At the rVV10 level, orthorhombic Co2Si shows a site-resolved spin magnetic moment of Co of 0.42 μB.
At the r2SCAN meta-GGA level, B2 CoAl [Pm-3m] shows a site-resolved spin magnetic moment of Co of 0.60 μB.
At the revPBE+D3 level, Al2Co3Si3O12 garnet (remark: D3 may have made this false) shows a site-resolved spin magnetic moment of Co of 2.56 μB.
According to revPBE, Pt3Co [Pm-3m] has a site-resolved spin magnetic moment of Co of 2.16 μB and a site-resolved spin magnetic moment of Pt of 0.12 μB. In the lab, it shows an ordered moment of 1.64 μB (Cu3Au type, for Co, atomically ordered) and an ordered moment of 0.26 μB (L1_2 ordered, for Pt, bulk, chemically ordered, polarized neutron scattering).
At the r2SCAN+rVV10 level, hcp Co [P6_3/mmc] shows a site-resolved spin magnetic moment of Co of 1.88 μB. When it is measured, the ordered moment is 1.71 μB (powder, for Co).
At the revPBE level, YCo3B2 [P6/mmm] shows a site-resolved spin magnetic moment of Co of 0.00 μB.
At the B3LYP level, stannite-type SnCoCu2S4 shows a site-resolved spin magnetic moment of Co of 2.47 μB.
According to BEEF-vdW, Co2FeSi [Fm-3m] has a site-resolved spin magnetic moment of Co of 1.43 μB and a site-resolved spin magnetic moment of Fe of 2.88 μB. As measured, it has an ordered moment of 1.2 μB (L2_1 full Heusler, for Co, 300 K, XMCD at L2) and an ordered moment of 2.6 μB (L2_1 full Heusler, for Fe, 300 K, XMCD at L2).
According to BLYP, Co2Na7O6 [C2/c] has a site-resolved spin magnetic moment of Co of 2.35 μB and a site-resolved spin magnetic moment of O of 0.27 μB.
At the r2SCAN+D4 level, Co2B [I4/mcm] shows a site-resolved spin magnetic moment of Co of 1.42 μB. In experiments on Co2B (I4/mcm), the ordered moment is 0.8 μB (tetragonal CuAl2-type, for Co).
At the RPBE level, LuCoC2 [Amm2] shows a site-resolved spin magnetic moment of Co of 0.00 μB.
According to vdW-DF3-opt2, C15 Co2Ta has a site-resolved spin magnetic moment of Co of 0.31 μB.
According to AM05, RbCoF3 [Pm-3m] has a site-resolved spin magnetic moment of Co of 2.47 μB. Experimentally, RbCoF3 (phase not stated) has an ordered moment of 3 μB (for Co, 4.2 K).
According to PBE0, LaCoGe3 [I4mm] has a site-resolved spin magnetic moment of Co of 0.00 μB.
According to PBE+D3, spherocobaltite (CoCO3) (remark: D3 may have made this false) has a site-resolved spin magnetic moment of Co of 2.48 μB.
At the AM05 level, Heusler GaFeCo2 shows a site-resolved spin magnetic moment of Co of 1.18 μB and a site-resolved spin magnetic moment of Fe of 2.73 μB.
According to HSE06+D3, Co3Sn2S2 [R-3m] has a site-resolved spin magnetic moment of Co of 1.23 μB. As measured, Co3Sn2S2 (R-3m) has an ordered moment of 0.269 μB (rhombohedral shandite-type kagome, for Co, 2 K, neutron powder diffraction).
At the HSEsol level, Heusler Co2MnSi [Fm-3m] shows a site-resolved spin magnetic moment of Co of 1.09 μB and a site-resolved spin magnetic moment of Mn of 3.33 μB. In experiments on Co2MnSi (Fm-3m), the ordered moment is 0.75 μB (Heusler, for Co) and the ordered moment is 3.57 μB (Heusler, for Mn).
At the LAK level, B20 CoSi [P2_13] shows a site-resolved spin magnetic moment of Co of 0.55 μB.
At the optB86b-vdW level, CoPS3 [C2/m] shows a site-resolved spin magnetic moment of Co of 0.00 μB. Measurements on CoPS3 (C2/m) find an ordered moment of 3.36 μB (monoclinic layered, single crystal, for Co, 4 K, single-crystal neutron diffraction).
At the r2SCAN meta-GGA level, spinel Cr2CoO4 shows a site-resolved spin magnetic moment of Co of 2.40 μB.
At the revPBE level, Heusler AlTiCo2 shows a site-resolved spin magnetic moment of Co of 0.65 μB. When it is measured, the ordered moment is 0.35 μB (for Co).
According to DFT (PBE), perovskite KCoF3 [Pm-3m] has a site-resolved spin magnetic moment of Co of 2.49 μB. Measurements on KCoF3 (Pm-3m) find an ordered moment of 3.3 μB (perovskite, for Co).
According to PBE+U, CoFe2O4 [Imma] has a site-resolved spin magnetic moment of Co of 2.51 μB and a site-resolved spin magnetic moment of Fe of 3.87 μB.
According to B3LYP, inverse spinel Ga2CoO4 [Imma] has a site-resolved spin magnetic moment of Co of 2.58 μB.
At the AM05 level, Heusler FeCo2Ge [Fm-3m] shows a site-resolved spin magnetic moment of Co of 1.31 μB and a site-resolved spin magnetic moment of Fe of 2.74 μB. In experiments on FeCo2Ge (Fm-3m), the ordered moment is 2.56 μB (for Fe, 5 K, powder neutron diffraction).
At the vdW-DF2 level, Heusler MnCo2Ge shows a site-resolved spin magnetic moment of Co of 1.02 μB and a site-resolved spin magnetic moment of Mn of 3.02 μB. Measurements on MnCo2Ge (Fm-3m) find an ordered moment of 0.93 μB (for Co, XMCD) and an ordered moment of 3.25 μB (for Mn, XMCD).
According to revPBE, double perovskite WCoBa2O6 has a site-resolved spin magnetic moment of Co of 2.53 μB. Experiment gives it an ordered moment of 2 μB (cubic double perovskite, rock-salt ordered, powder, for Co, 2 K, neutron diffraction).
At the HSE06+D3 level, CoTa2O6 [P42/mnm] (remark: D3 may have made this false) shows a site-resolved spin magnetic moment of Co of 2.63 μB.
At the vdW-DF3-opt2 level, ilmenite-type TiCoO3 shows a site-resolved spin magnetic moment of Co of 2.40 μB. Experiment gives it an ordered moment of 3.08 μB (for Co, at 1.5 K, by neutron diffraction, on a powder).
According to B3LYP, Nb2CoO6 [Pbcn] has a site-resolved spin magnetic moment of Co of 2.61 μB.
At the B3LYP level, CoF2 [P4_2/mnm] shows a site-resolved spin magnetic moment of Co of 2.64 μB. Measurements on it find an ordered moment of 2.57 μB (for Co, at a low temperature).